Crystal, Space group, System, Theory, Volume per atom [Å^3/atom], experiment
orthorhombic Sc2S3, Fddd, at 0.5 GPa, DFT (PBEsol), 20.4, -
rhombohedral YCo3, R-3m, -, MACE-MPA-0 (machine-learned potential), 14.6, volume 14.77 Å³/atom (diffraction)
monoclinic Ba2AgB2S6, C2/m, -, DFT (r2SCAN), 23.3, -
orthorhombic C10H4F2O2S, Pnma, -, r²SCAN+rVV10, 10.9, "volume 11.22 Å³/atom (120 K, diffraction)"
hexagonal Au2Ge3, P6_3/mmc, -, hybrid DFT (HSE06), 20.0, -
rhombohedral Pb3CdS2Se2, R3m, -, vdW-DF-cx, 26.1, -
tetragonal TaTiW2Mo2, I4/mmm, -, EAM (force field), 16.4, -
cubic Sr, Im-3m, -0.75% biaxial strain in the (111) plane, DFT (PBEsol), 50.4, unstrained Sr (Fm-3m): volume 56.32 Å³/atom (diffraction)
rutile MgF2, P42/mnm, -3% biaxial strain in the (001) plane, DFT (PBEsol), 10.5, unstrained MgF2 (P42/mnm): volume 10.73 Å³/atom (diffraction)
orthorhombic WNbPt2, Cmmm, -, DFT (PBEsol), 15.4, -
orthorhombic BaIrO2, Cmcm, -1% biaxial strain in the (010) plane, DFT (PBEsol), 16.6, -
monoclinic Hf4Pt2In5, P2/m, -, PET-MAD-S 1.6 (machine-learned potential), 20.9, -
orthorhombic Mo2W2PdPt7, Pmm2, -, DFT (r2SCAN), 15.1, -
monoclinic C10H10Cl4N2Pt, C2/m, at 6 GPa, r²SCAN+D3(BJ), 9.6, "C10H10Cl4N2Pt (C2/m) at ambient pressure: volume 11.74 Å³/atom (173 K, diffraction)"
monoclinic TaCuTe2, P2_1/m, -, DFT (r2SCAN), 22.4, -
monoclinic TaAl6, C2/m, -, DFT (PBEsol), 16.3, -
Ta4AlW5, P4/mmm, -, PET-OMat-S (machine-learned potential), 16.8, -
hexagonal Zr6AuBi2, P-62m, -, DFT (PBEsol), 22.4, -
tetragonal Zr6Co4AgAu, I4/mmm, +1% uniaxial strain along [001], hybrid DFT (HSE06), 17.1, -
hexagonal NiRu7, P-6m2, -, GFN1-xTB (tight binding), 13.9, -
tetragonal La2Cu2O5, P4_2/m, -, DFT (PBEsol), 13.3, "La2Cu2O5 (Pbam): volume 12.52 Å³/atom (296 K, diffraction)"
monoclinic Cu2CdSiTe3S, Pc, -, DFT (r2SCAN), 25.6, -
trigonal Zr3Co2NiSi3, P3m1, -, BEEF-vdW, 16.8, -
tetragonal ScPt6Ag, P4/mmm, -, DFT (r2SCAN), 15.7, -